Computed values

At the r2SCAN meta-GGA level, K2SiCl6 (Fm-3m, No. 225) shows a softest optical mode frequency at q = 0 (negative if unstable) of 23.02 cm^-1.
According to GW (G0W0@PBE), Ti3Si (Pm-3n, No. 223) has a computed band gap of 0.0 eV.
At the r2SCAN meta-GGA level, Ta3Mo5 (Im-3m) shows a computed band gap of 0.0 eV.
At the DFT (PBEsol) level, MgCd3SeSTe2 (Pm, No. 6) (remark: doubtful) shows a total (electronic + ionic) dielectric constant of 11.
According to DFT-LDA, CdZn2SeTe2 (P2, No. 3) (uniaxial [010] strain of +2.4%) has a V/N of 25 Å³/atom.
According to PBEsol+DMFT, CaFeOTe (P2_1/m, No. 11) (in the unit cell of CaFeOSe) has a computed band gap of 1.5 eV.
Experiment gives AlAs (F-43m) a band gap of 2.16 eV (cubic, indirect). According to DD-RSH-CAM, zinc-blende AlAs (F-43m) has a computed band gap of 2.2 eV.
Experiment gives unstrained AgAlO2 (Pna21) a band gap of 2.95 eV (powder). At the HSE06 hybrid DFT level, AgAlO2 (Pna2_1, No. 33) (strained +3.6% in shear between [001] and [010]) shows a computed band gap of 2.4 eV.
At the r2SCAN meta-GGA level, CuBiW2O8 (P1, No. 1) (+0.5% equibiaxial strain in (001)) shows a softest optical mode frequency at q = 0 (negative if unstable) of 43.35 cm^-1, an average high-frequency dielectric constant of 5.997 and a mean long-wavelength refractive index of 2.449.
At the r2SCANh level, ordered Si0.5Sn0.5 (P6_3mc, No. 186) (+1% equibiaxial strain in (0001)) shows a computed lowest direct bandgap of 0.892 eV, a strain energy of 2.601 meV atom⁻¹ and an average in-plane stress (tensile positive) of 1.518 GPa.
According to GW (G0W0@HSE06), Ca2TaN3 (C2/c, No. 15) has a computed band gap of 2.7 eV.
According to HSE06 hybrid DFT, Pd5Ni (P4/mmm) (remark: doubtful) has a softest optical mode frequency at q = 0 (negative if unstable) of -152.8 cm^-1.
At the DFT-LDA level, YAuOS (R-3m, No. 166) shows a computed band gap of 0.0 eV.
According to vdW-DF-cx, Sn2ZnN (P63/mmc) has a V/N of 18 Å³/atom.
According to optB88-vdW, Sn3S2Se4 (P3m1) (-1% uniaxial strain along [0001]) has a computed band gap of 0.6 eV.
At the PET-OMAD-S (machine-learned potential) level, Na2SrSnCl6 (R3, No. 146) shows a softest optical mode frequency at q = 0 (negative if unstable) of 62.52 cm^-1.